Calculations on CsRb2NbSe3Te in Cm (+3% uniaxial strain along [010], other dimensions held) with MS0 yield a strain energy of 1.952 meV per atom and a longitudinal stress in uniaxial tension (+) or compression (−) of 0.566 GPa.
With PBEsol, we obtain for scheelite-type VScO4 (+1.5% biaxial strain parallel to (001), zero out-of-plane strain) (remark: without LO-TO splitting) a highest phonon wavenumber at q = 0 (without LO–TO splitting) of 802 1/cm. In experiments on unstrained VScO4 (I41/a), the highest zone-centre phonon is 826.1 cm⁻¹ (powder, Raman).
Calculations on SrRbCsSe2O8 in R3m with r2SCAN yield a lowest Γ-point phonon frequency excluding acoustic modes (imaginary reported as negative) of -54.46 1/cm, an orientationally averaged electronic relative permittivity ε_r,∞ of 2.702, a n_∞ (orientational average) of 1.644 and a signed birefringence (n_ε − n_ω) of -0.014.
Calculations on In2Cs in Imma with LDA yield a V/N of 33.4 Å³/atom.
Calculations on TiHf3Zr4Ge4 in I-42m (with the lattice vectors of Zr4TiNb3Ge4) with r2SCAN (remark: without LO-TO splitting) yield a highest phonon wavenumber at q = 0 (without LO–TO splitting) of 299 1/cm.
Calculations on PdIn2 in Fm-3m with r2SCAN yield a B_0 of 90 GPa.
With rVV10, we obtain for SnZrS4 in P2/m (remark: without LO-TO splitting) a highest phonon wavenumber at q = 0 (without LO–TO splitting) of 310 1/cm.
With r2SCAN, we obtain for TaPO5 in P4/nmm (at a pressure of 10 GPa) a lowest Γ-point phonon frequency excluding acoustic modes (imaginary reported as negative) of -119.3 1/cm, an orientationally averaged electronic relative permittivity ε_r,∞ of 3.818, a n_∞ (orientational average) of 1.954 and a signed birefringence (n_ε − n_ω) of 0.091.
With HSE06, we obtain for In3IrAu2 in P4/mmm a lowest Γ-point phonon frequency excluding acoustic modes (imaginary reported as negative) of 17.73 1/cm.
With PBEsol, we obtain for Zn2SiO4-III in Pnma (biaxially strained by -0.5% in the (010) plane) a lowest Γ-point phonon frequency excluding acoustic modes (imaginary reported as negative) of 65.53 1/cm, an orientationally averaged electronic relative permittivity ε_r,∞ of 3.246 and a n_∞ (orientational average) of 1.802. As measured, unstrained Zn2SiO4 (β) has a refractive index of 1.7 (at 589 nm, mean index).
Calculations on Zn5Zr in Cmmm with PBEsol yield a density of states N(E) averaged over approximately E_F ± 0.2 eV of 0.362 states/eV per atom, a Hill shear modulus of 54.66 GPa, a Young's modulus (Voigt–Reuss–Hill average) of 139.5 GPa, a ν_VRH of 0.276, a longitudinal sound speed in the polycrystalline material of 4.838 km/s and a transverse acoustic velocity v_T in polycrystalline form of 2.691 km/s.
With r2SCAN+D3(BJ), we obtain for TaSe2 in R-3m (remark: without LO-TO splitting) a highest phonon wavenumber at q = 0 (without LO–TO splitting) of 268 1/cm.